Compound & Space group & experiment & Theory & Mean atomic volume [Å³/atom] \\
\hline
rhombohedral Ba3Pd7B2 & R-3m & - & r²SCAN & 18.7 \\
orthorhombic ordered CaTe0.8S0.2 & Immm & - & r²SCAN & 30.6 \\
monoclinic CaV4O6 & P21/m & - & r²SCAN+U & 10.5 \\
monoclinic Ca2GaGeN & P21/m & - & r²SCAN & 20.2 \\
defect chalcopyrite zinc gallium telluride & - & - & r²SCAN & 30.8 \\
cubic SrYRh4 & F-43m & - & r²SCAN & 18.2 \\
tetragonal TiIn & P4/mmm & - & r²SCAN & 19.2 \\
cubic calcium titanate & Pm-3m & CaTiO3 (Pnma): volume = 11.18 Å³/atom (diffraction) & r²SCAN & 11.4 \\
monoclinic Zn2Al2S5 & P21 & - & r²SCAN+rVV10 & 20.4 \\
triclinic Ba(C6H4O2N)(NO3) & P-1 & volume = 11.75 Å³/atom (295 K, diffraction) & r²SCAN+rVV10 & 11.3 \\
Mg2SnSiN4 & I-42m & - & r²SCAN & 12.1 \\
Ca3Fe3(AsO4)4 & P21/c & - & r²SCAN+U & 13.7 \\